r2SCAN run on tetragonal CaC2 finished: volume = 16.0 Å³/atom [measured: CaC2 (P-1): volume 16.32 Å³/atom (diffraction)]
PBE run on rhombohedral NaNGeO in R3m, no. 160 finished: lowest optical phonon at the zone centre (negative if imaginary) = 49.33 cm⁻¹
PET-OMat-S+D3(BJ) (machine-learned potential) run on cubic spinel ZnAl2S4 finished: mean lattice thermal conductivity at 300 K = 13.08 W/(m K), mean lattice thermal conductivity at 300 K with a single isotope of each element = 13.32 W/(m K)
MACE-MPA-0 (machine-learned potential) run on trigonal ZrWN in P3m1, no. 156 finished: elastic constant C44 = 21.72 GPa, Poisson's ratio (Hill average) = 0.398, longitudinal speed of sound in a polycrystal = 4.693 km/s, transverse speed of sound in a polycrystal = 1.934 km/s, elastic Debye temperature = 271.4 K
PBEsol run on geikielite (MgTiO3), pressure: 5 GPa finished: bulk modulus = 196 GPa [measured: MgTiO3 (R-3): bulk modulus 161 GPa (single crystal, high-pressure single-crystal X-ray diffraction)]
PET-OMAD-S (machine-learned potential) run on PbGe3O8 in Immm finished: bulk modulus = 190 GPa
PBEsol run on tetragonal WCo2Al in P4/mmm, no. 123 finished: resistivity at 300 K = 9.3 μΩ cm
PBEsol run on hexagonal WC in P-6m2, no. 187, pressure: 7.5 GPa finished: lattice constant a = 2.880 Å, lattice constant c = 2.813 Å, density = 16.09 g/cm³, mean distance to the nearest neighbour = 2.178 Å, shortest distance from W to its first shell of neighbours = 2.178 Å, longest distance from W to its first shell of neighbours = 2.178 Å [measured: WC (α, hexagonal, P-6m2) at ambient pressure: density 15.7 g/cm³ (293 K); WC (δ-WC, hexagonal, P-6m2) at ambient pressure: a = 2.906, c = 2.839 Å (298 K)]